Computed values

Formula & Symmetry & System & Functional & Atomic volume [Å³ per atom] & experiment \\
\hline
TaWMo2Se8 & Pmm2 & +1.5% biaxial strain in the (010) plane & PBE+D3(BJ) & 20.6 & - \\
ZrTiN2 & #10 & - & PBE & 10.9 & - \\
Ga3NPAs & #156 & - & PBE & 18.7 & - \\
CdHgSe2 & P-4m2 & +0.5% biaxial strain in the (001) plane & Stillinger-Weber (force field) & 28.1 & - \\
KCuO & #139 & - & SevenNet-l3i5 (machine-learned potential) & 20.3 & volume 19.82 Å³/atom (diffraction) \\
Ba2ZrTiO6 & P4/mmm & +1.5% biaxial strain in the (001) plane & PET-OMAD-S+D3(BJ) (machine-learned potential) & 13.7 & - \\
PtTa4C4Sn & #156 & pressure: 4.5 GPa & PET-MAD-S 1.6 (machine-learned potential) & 15.4 & - \\
GeSi9 & #160 & +2% uniaxial strain parallel to [1-100] & Tersoff (force field) & 20.5 & - \\